crystal & space group & system & functional & remark & average electron effective mass [m₀] & measured \\
\hline
Li$_3$SO$_4$F & P$\bar{4}$3m, cubic & - & GGA-PBEsol & - & 0.69 & - \\
KPb$_2$Rb$_3$Zn$_2$ & Pm, monoclinic & - & GGA-PBEsol & doubtful: the gap is so narrow that the bands may be inverted & 0.15 & - \\
bismuthinite (bismuth sulfide) & Pnma, orthorhombic & +3% (100) biaxial strain, out-of-plane dimension fixed & r2SCAN+D3(BJ) & - & 0.41 & Bi2S3 (Pnma): electron mass = 0.76 m_e (polycrystal, 3.4e+19 carriers per cm³, 295 K) \\
Mg$_2$TiS$_4$ & P$\bar{3}$m1, trigonal & - & HSE06 hybrid DFT & - & 0.57 & - \\
K$_2$ZrTiO$_6$ & Cm, monoclinic & uniaxially strained by +0.8% along [100] & r2SCAN+rVV10 & - & 1.64 & - \\
zinc metagermanate & R$\bar{3}$c, rhombohedral & using the ZnSnO$_3$ cell parameters & r2SCAN meta-GGA & - & 0.12 & - \\
Cd$_3$Be$_3$S$_2$Se$_4$ & P3m1, trigonal & - & r2SCAN meta-GGA & - & 0.21 & - \\
Sr5N2Se2 & C2/m & +3% biaxial strain in the (001) plane & r2SCAN meta-GGA & - & 0.27 & - \\
orthorhombic potassium aluminate & - & -1.6% isotropic strain within the (001) plane & GGA-PBEsol & - & 0.42 & - \\
C$_2$H$_6$Cd & P2$_1$/c, monoclinic & using the C$_2$H$_6$Zn cell parameters & r2SCAN+D3(BJ) & - & 1.98 & - \\
C2H6Br5SeTa & Cmc21 & - & r2SCAN+D3(BJ) & doubtful & 3.78 & - \\
SiBr4 & I-43m & - & r2SCAN meta-GGA & - & 1.34 & - \\
carbon diselenide & P4$_2$/mnm, tetragonal & - & HLE17 & doubtful & 1.85 & - \\
C3H9ClPb & P21/m & - & DFT-LDA & - & 0.77 & - \\
LiSc$_2$BiO$_6$ & R3, rhombohedral & -2.25% (0001) biaxial strain, out-of-plane dimension fixed & r2SCAN+rVV10+SOC & - & 0.76 & - \\
2H-YCuO2 & P63/mmc & -4.5% biaxial strain in the (0001) plane & r2SCAN meta-GGA & - & 0.68 & - \\
Mg$_2$Nb$_2$O$_7$ & C2/m, monoclinic & - & GGA-PBEsol & - & 1.91 & - \\
BaBe$_2$MgB$_2$O$_6$F$_2$ & P$\bar{3}$, trigonal & - & r2SCAN meta-GGA & - & 0.53 & - \\
2H-copper aluminum oxide & P6$_3$/mmc, hexagonal & +1% isotropic strain within the (10$\bar{1}$0) plane & HSE06 hybrid DFT & - & 0.65 & - \\
C$_8$H$_7$BrO$_2$ & P$\bar{1}$, triclinic & -2% isotropic strain within the (001) plane & HSE06+D3(BJ) & - & 6.40 & - \\
C10H14O4Pt & P-1 & - & r2SCAN+D3(BJ) & doubtful & 2.67 & - \\
orthorhombic cesium lead bromide & Pnma, orthorhombic & -0.5% isotropic strain within the (010) plane & r2SCAN+rVV10 & - & 0.70 & - \\
LuSiO & R$\bar{3}$m, rhombohedral & - & GGA-PBEsol & doubtful & 0.73 & - \\
wurtzite cadmium telluride & - & - & DFT-LDA & - & 0.06 & CdTe (zincblende, F-43m): electron mass = 0.11 m_e (300 K) \\